First-principles data

According to r2SCAN+SOC, the tetragonal Pt5Cu4 (1 0 0) surface (I4/mmm, No. 139) (8.1 Å thick layer) (remark: doubtful: it includes the strain energy of another functional's geometry) has a surface energy of 1.85 J/m².
At the r2SCAN meta-GGA level, orthorhombic Ba3Sr2Pt (Immm, No. 71) shows a density of states within about 0.2 eV of the Fermi level of 0.964 states/eV per atom.
At the r2SCAN meta-GGA level, skippenite (Bi2Se2Te) shows a theoretical widest gap near the Fermi level of 0.998 eV and a theoretical gap between filled and empty levels of 0.998 eV. When Bi2Se2Te (alloy, R-3m) is measured, the band gap is 0.25 eV (ARPES at 10-80 K).
According to r2SCAN+SOC, rhombohedral Ta17RuC9 (R3m, No. 160) has a density of states within about 0.4 eV of the Fermi level of 0.304 states/eV per atom.
According to r2SCAN meta-GGA, monoclinic Pd2Sb (Cc, No. 9) has a lattice constant a of 3.445 Å, a lattice constant b of 17.57 Å and a lattice constant c of 6.973 Å.
At the MGGAC level, the tetragonal Hf5Ru4Co (1 0 1) surface (P4/mmm, No. 123) (9.4 Å thick layer) shows a work function of 3.58 eV.
At the r2SCAN meta-GGA level, substitutional Al on the Zn site (AlZn) in trigonal NaLiZnO2 (P3m1, No. 156) (1 out of 9) shows a lattice constant a of 3.278 Å, a lattice constant c of 5.811 Å, a mean distance from the doped site to its 4 nearest neighbours of 1.794 Å and a change in volume per atom of 1.104 %.
According to mBEEF, the orthorhombic YNiIn2 (0 0 1) surface (Cmcm, No. 63) (7.3 Å thick layer) has a density of states within about 0.2 eV of the Fermi level of 0.812 states/eV per atom.
According to r2SCAN meta-GGA, a neutral N vacancy (next to 4 W) in Ta2W3MoN6 (P3m1) (48-atom cell) has a density of states within about 0.4 eV of the Fermi level of 0.532 states/eV per atom.
At the r2SCAN+D3(BJ) level, the monoclinic Y2Cu2O5 (1 0 0) surface (C2/m, No. 12) (17.2 Å thick layer) shows a density of states within about 0.2 eV of the Fermi level of 0.289 states/eV per atom.
According to HSE06 hybrid DFT, Ca2LaFeO6 (R-3) (remark: not the ground state) has a theoretical widest gap near the Fermi level of 2.348 eV, a theoretical gap between filled and empty levels of 2.348 eV and a largest spin moment on one atom of 2.868 μB.
According to r2SCAN meta-GGA, rhombohedral AuIn4Sb (R-3m, No. 166) has a density of states within about 0.2 eV of the Fermi level of 0.393 states/eV per atom.
At the DFT (PBEsol) level, Al substituting for Sb in rhombohedral Sb (R-3m) (1 in 32) shows a density of states within about 0.4 eV of the Fermi level of 0.288 states/eV per atom.
According to HSE06 hybrid DFT, orthorhombic Cs2Li2TiSe4 (C222, No. 21) has a theoretical band gap of 2.98 eV.
At the r2SCAN+D4+SOC level, rhombohedral BaSrBiAt (R3m, No. 160) shows a hole mass (harmonic mean over directions) of 0.303 m_e.
At the SevenNet-0+D3(BJ) (machine-learned potential) level, monoclinic Ba3CaLa2Nb2O12 (Pm, No. 6) shows an energy of formation of -3.07 eV per atom.
According to HISS, rhombohedral Hf3VN4 (R-3m, No. 166) has a density of states within about 0.4 eV of the Fermi level of 0.286 states/eV per atom.
According to DFT (PBEsol), substitutional Cd on the Au site (CdAu) in trigonal Ba2Au (P-3m1, No. 164) (1 out of 9) has a density of states within about 0.4 eV of the Fermi level of 0.861 states/eV per atom.
At the PBEsol+DMFT level, Ta substituting for Nb in Ba3Nb2O7 (I4/mmm) (1 in 4) shows a largest lasting moment of a d shell in the paramagnet of 0.456 μB and a largest instantaneous moment of a d shell of 1.584 μB.
At the DFT (PBEsol) level, a neutral V vacancy in VIrCoGa (F-43m) (32-atom cell, from the pure elements) shows a defect formation energy of 1.89 eV.
According to DFT (PBEsol), substitutional Cl on the O site (ClO) in rhombohedral Na2LaO6I (R-3, No. 148) (1 out of 18) has a substitution energy of 1.16 eV.
According to SCAN, a neutral In-on-Al antisite (InAl) (site 2 of 5) in monoclinic InAl7PAs7 (Cm, No. 8) (pure-element reservoirs, 32-atom supercell) (remark: doubtful: it includes the strain energy of another functional's geometry) has a defect formation energy of 0.72 eV.
According to DFT (PBEsol), the tetragonal Hf2In4Ga (1 0 0) surface (P4/mbm, No. 127) (10.0 Å thick layer) has a density of states within about 0.2 eV of the Fermi level of 0.807 states/eV per atom.
According to r2SCAN meta-GGA, a neutral Al vacancy (VAl) (3-fold site) in hexagonal Ba4CaAl5Sn (P-6m2, No. 187) (33-atom host supercell) has a mean outward shift of the defect site's first shell of neighbours of -0.055 Å and a largest shift of a host atom of 0.218 Å.